First-principles data

Crystal, Symmetry, measured, Functional, V/N [Å³/atom]
Ca3GaP3, #64, -, r2SCAN meta-GGA, 23.3
YPt4Ga6, #187, -, r2SCAN meta-GGA, 16.9
RbU2O6, Imma, -, r2SCAN+U, 19.5
C16H18N4O4, P-1, "volume = 9.36 Å³/atom (120 K, diffraction)", r2SCAN+rVV10, 8.8
Zr3TiC2Sb2, #156, -, r2SCAN meta-GGA, 17.2
BaCu3As3, #223, -, r2SCAN meta-GGA, 21.2
Fr2KH3, Immm, -, r2SCAN+rVV10, 29.3
C15H14ClCuN3O6, #2, -, r2SCAN+rVV10, 9.8
V6WMn2, #12, -, r2SCAN meta-GGA, 12.8
In3O4F, #9, -, r2SCAN meta-GGA, 13.4
TaMnFeCo, F-43m, -, r2SCAN meta-GGA, 12.9
Cs2Pb3Br8, #12, -, r2SCAN+rVV10, 43.1
Rb2HgGa2Cl6, #2, -, r2SCAN+rVV10, 33.2
RbCH4, #62, -, r2SCAN+rVV10, 23.6
Cs3Ca2HgF9, #164, -, r2SCAN meta-GGA, 18.7
BaNiPuO6, #15, -, r2SCAN+U, 15.4